Crystal, Symmetry, Case, Method, Remark, Result, measured
Rh, Fm-3m, "Mg migration by the vacancy mechanism, path: the lowest for long-range travel, on Rh's site, paired with a vacancy of Rh", RPBE, -, activation energy for migration 1.76 eV, -
amorphous InGaZnO4, -, "O atom (neighbours Ga at 1.90 Å (which has 5 O), Ga at 1.91 Å (5 O), In at 2.16 Å (6 O), In at 2.26 Å (6 O)), melt-quench model no. 8, without defects, 1 eV smearing, energy calibration from the experimental ZnO peak position", r²SCAN with a full core hole, not checked against measurements; a learned potential made the glass, absolute height of the 1st of 2 peaks in the oxygen K-edge absorption spectrum 1.12 Mb; O K-edge absorption cross section at the 2nd of 2 peaks 1.01 Mb, -
"Si0.5Ge0.5(100) passivated with OH on the Si end and H on the Ge end of every dimer, switching sides from one dimer to the next in the row", -, "O atom (in ClMoO2; bonded to Mo; accepting an H bond from O; one of 2 alike) of the adsorbed product of the step O-H* + MoO2Cl2 → O-MoO2Cl* + HCl, adsorption density 0.82 nm⁻²", r²SCAN on r²SCAN+rVV10 geometries, "one random arrangement of the alloy; the product may have lower forms; less sure, as electrons probably drifted into a level that the hole pulls down", "final-state Bader charge of O, including the core-hole charge -0.58 e; increase in the adsorbate's Bader electron population with the core hole (an overestimate of the charge transfer) 0.51", -
the reaction cyclo[C(C(C)(CH2))CCHC(CH3)(O)CHCH]* → cyclo[C(C(C)(CH2))CCC(CH3)(O)CHCH]* + H* on Ru(10-11), -, -, harmonic transition-state theory on r²SCAN+rVV10//rev-vdW-DF2, the same calculation in rev-vdW-DF2 missed its lab check on barriers, "log10(k_f/s⁻¹) at 200 °C 7.8; log10(k_f/s⁻¹) at 300 °C 8.8; log10(k_f/s⁻¹) at 400 °C 9.5; log₁₀(k_−1/s⁻¹), reverse step, per site with θ = 1 for each reacting adsorbate, T = 300 °C 6.4", -
carbon (C), No. 227, "boron interstitial (B_i), lowest-energy configuration for each charge state", DD-r²SCAN, -, "relaxation volume in charge state +1 with the Fermi level at the valence band maximum 11.0 Å³; Ω_rel for q = +1 with E_F at the conduction-band minimum 11.8 Å³; lowest (most negative or least positive) strain derivative of the formation energy among defect orientations, (001) biaxial tension, charge state +1, Fermi level at the valence band maximum -693 meV/%; upper bound over defect orientations of the formation energy change per unit tensile biaxial strain in the (001) plane, charge +1, Fermi level at VBM -332 meV/%; strain derivative of the defect formation energy for uniaxial stress along [110] (tensile strain positive), charge state +1, E_F at the VBM, minimum over defect orientations -343 meV/%; maximum strain derivative of the defect formation energy over orientations, uniaxial tension along [110], charge state +1, Fermi level at the VBM -112 meV/%", -
gas-phase dissociation PCl2(NEtMe)⁺ → PCl(NEtMe) + Cl⁺, -, -, ωB97M-V//ωB97X-D3(BJ), not checked against measurements; the ion is at best metastable, dissociation energy (T = 0 K) 8.01 eV, -
gas-phase diatomic MgI dissociating to Mg + I, -, -, CCSD(T)//ωB97X-D3(BJ), not checked against measurements, bond dissociation energy D_0 1.85 eV, -
B- and P-doped silica glass with B:P:Si = 3:2:14 (simulated as Si28B6P4O75), -, "reaction Si-O + H2 → Si-H + H-O of one molecule with one Si-O bond, at one 1.62 Å bond picked for a low product, with the attacked Si bonded to 4 O, and the leaving O to 1 B and 1 Si at an angle of 121° to the bond, with the molecule beside it, before it reacts", r²SCAN+rVV10, the glass is a bond-switching model; other bonds change too, Bader charge on the attacked Si atom 3.27 e; net Bader charge on the departing O -1.61 e; Bader charge on the attacking H atom of the molecule -0.03 e; q_Bader(transferred H) 0.04 e, -
reaction vtms* → Si(CH3)3* + CH2CH* on Al-terminated θ-CuAl2(001), -, "vtms: vinyltrimethylsilane, SiC5H12", optB88-vdW//rev-vdW-DF2, not checked against measurements, ΔE_rxn (species adsorbed separately) -0.07 eV, -
CH2FCHF + F⁺ + 2e⁻ channel in the electron ionization of gas-phase CH2FCHF2, -, "parent molecule: 1,1,2-trifluoroethane", CCSD(T)//ωB97X-D3(BJ), -, reaction threshold energy from thermochemistry at 0 K 22.39 eV, -
hydrogenated a-SiC containing 42 atom % H (Si40C44H60 supercell), -, "reaction Si-CH3 + HCl → Si-Cl + CH4 of one molecule with one Si-CH3 bond, at one 1.89 Å bond picked for a low product, with the attacked Si bonded to 4 C, and the leaving C to 3 H and 1 Si at angles of 104°, 109° and 122° to the bond", r²SCAN+rVV10, this method missed its lab check on reaction energies; the glass is a bond-switching model, "reaction free energy ΔG (T = 25 °C, p = 1 bar for each gas, byproduct desorbed into the gas) -1.28 eV; reaction free energy ΔG (T = 400 °C, p = 1 bar for each gas, byproduct desorbed into the gas) -1.25 eV; reaction free energy ΔG (T = 900 °C, p = 1 bar for each gas, byproduct desorbed into the gas) -1.19 eV", -
amorphous Ga-Zn oxide (Ga:Zn = 1:5), -, "Zn atom (bonded to 4 O; 3.84 Å from the defect) at an O vacancy (charge +2; the missing O was bonded to 1 Ga and 2 Zn; nearest metals Zn at 2.0 Å, Ga at 2.0 Å, Zn at 2.5 Å, Zn at 3.2 Å and Ga at 3.2 Å)", DFT-r2SCAN, such values missed their lab check; a learned potential made the glass, ⁶⁷Zn NMR quadrupolar coupling parameter C_Q -7.4 MHz; asymmetry parameter of the nuclear quadrupole interaction 0.17, -
"NH3 adsorbed on chlorinated α-Al2O3(0001), with 5.1 terminal Cl and 5.1 bridging OH per nm²", -, "coverage 0.73 per nm², reacted: NH4 (with H from the surface, unbound)", r²SCAN+rVV10, not checked against measurements; other products may be lower, "reaction energy for chemisorption from the gas, with reaction at the surface (negative = exothermic) -1.72 eV", -
polar Pca2_1 Hf0.5Zr0.5O2(111) slab between the (0001) faces of two ruthenium electrodes shorted together, -, "6 cation planes thick, ordered alloy, hcp Ru strained to fit the film, abrupt single-domain model, polarization counted from cubic fluorite, polarized from bottom to top, with one O vacancy just above cation plane 1 from the bottom (by its place in the cubic fluorite), on a site that is threefold in the bulk, one per 45 Å², neutral cell", r²SCAN+rVV10, not checked against measurements, "uncorrected E_vac relative to O2 at 0 K 5.55 eV; excess Bader electron count due to the defect, summed over the bottom electrode's own atoms 0.77; net electrons gained by the top electrode's host atoms from the defect (QTAIM) 0.02", -
rutile-type iridium(IV) oxide, -, -, DFT-r2SCAN, -, lattice parameter a 4.4879 Å; lattice constant c 3.1614 Å, "a = 4.499, c = 3.153 Å (rutile, 300 K, synchrotron powder XRD)"
beta-gallium sesquioxide, -, "gallium-site nickel (Ni_Ga), Ga site with 6 O ligands, mean bond length 2.00 Å, net spin moment 0 μB when the charge is +1 and 1 μB when it is 0", DD-r²SCAN, -, (+/0) defect level above the top of the valence band 1.31 eV; donor ionization energy (+/0) 4.23 eV, -
gas-phase dissociation MePO3H2 → CH2P(O)(OH)2 + H, -, parent molecule: methylphosphonic acid, r²SCAN-D4//ωB97X-D3(BJ), not checked against measurements, bond dissociation energy D_0 4.20 eV, -
"otherwise H-covered Si(001)-2×1, with one As atom just under the site", -, "reaction Si2H6(g) → SiH3* + SiH3* (dissociative adsorption) at the two atoms of one dimer (bare Si and bare Si), 2.36 nm² cell", RPBE//r²SCAN+rVV10, r2SCAN+rVV10 missed its lab check on barriers; a lower path may exist, "surface reaction barrier from the adsorbed reactant, E_act 1.02 eV; E_TS − E(separated reactants) 1.38 eV; energy barrier of the reverse step 2.43 eV; maximum uphill energy along the reaction pathway, from any state to any later one 1.38 eV", -
2H-MoS2, P63/mmc, B on Mo's site, DFT-HSE06, not checked against measurements, "ZPL energy for electron capture by the 0 charge state 1.15 eV; relaxation energy for electron capture in charge state 0 0.06 eV; free-to-bound emission peak (radiative electron capture, initial q = 0) 1.09 eV; emission linewidth at 300 K for electron capture by the 0 charge state 0.13 eV", -
ZrCuSiP, No. 129, crystal structure from r2SCAN, r²SCAN + spin-orbit coupling, -, ballistic conductance per unit area across the (001) plane 0.151 ×10¹⁵ S/m²; ballistic conductance per unit area across the (100) plane 0.277 ×10¹⁵ S/m²; ballistic conductance per unit area across the (110) plane 0.244 ×10¹⁵ S/m²; ballistic conductance per unit area across the (101) plane 0.267 ×10¹⁵ S/m²; ballistic conductance per unit area across the (111) plane 0.241 ×10¹⁵ S/m², -
α-quartz SiO2(0001) surface at a geminal hydroxyl coverage of 9.7 nm⁻², -, "N atom (in C12H33N4Zr; bonded to H, 2 C and Zr; donating an H bond to O) of reacted Zr(NEtMe)4 (turned into C12H33N4Zr (with H from the slab, on O)), adsorption density 0.70 nm⁻²", HSE06 ΔSCF on r²SCAN+rVV10 geometries, not checked against measurements; other products may be lower, N 1s CLS vs. N bonded to 2 C and Zr in gaseous tetrakis(ethylmethylamido)zirconium(IV) 2.71 eV, -
a free-standing (110) film of 10 cation layers cut from polar orthorhombic (Pca21) HfO2, -, "polar axis c, bare", r²SCAN+rVV10, not checked against measurements, "mean cation Bader charge Q_B in cation layer 1 from the surface, averaged over the upper and lower faces 2.57 e; mean cation Bader charge Q_B in cation layer 2 from the surface, averaged over the upper and lower faces 2.65 e; mean cation Bader charge Q_B in cation layer 3 from the surface, averaged over the upper and lower faces 2.66 e; mean cation Bader charge Q_B in cation layer 4 from the surface, averaged over the upper and lower faces 2.66 e; mean cation Bader charge Q_B in cation layer 5 from the surface, averaged over the upper and lower faces 2.66 e", -
copper (Cu), No. 225, "cleavage along a (111) plane doped with Fe at Cu sites, 4.52 Fe atoms/nm² (1 per 4 primitive surface cells), charge-neutral supercell, cleaved between atomic layers 2.06 Å apart", DFT-r2SCAN, -, decohesion energy without relaxation at a separation of 0.25 Å beyond the equilibrium interplanar spacing 0.265 J/m²; decohesion energy without relaxation at a separation of 0.45 Å beyond the equilibrium interplanar spacing 0.684 J/m²; decohesion energy without relaxation at a separation of 0.51 Å beyond the equilibrium interplanar spacing 0.819 J/m²; decohesion energy without relaxation at a separation of 0.65 Å beyond the equilibrium interplanar spacing 1.129 J/m²; decohesion energy without relaxation at a separation of 0.9 Å beyond the equilibrium interplanar spacing 1.632 J/m²; decohesion energy without relaxation at a separation of 1.4 Å beyond the equilibrium interplanar spacing 2.360 J/m², -
HfCl4 on clean Au(111), -, "adsorbed without dissociation, 0.86/nm²", r²SCAN+rVV10, the real surface's reconstruction is left out, surface preparation energy (distortion to the adsorption geometry) 0.04 eV; ΔE_def of the adsorbate 1.79 eV; interaction energy between the deformed adsorbate and the deformed surface -2.56 eV; nonlocal correlation contribution to the adsorption energy (dispersion) -0.67 eV; change in zero-point energy upon adsorption 0.00 eV; highest normal-mode wavenumber of the adsorbate in the harmonic approximation 373 cm⁻¹, -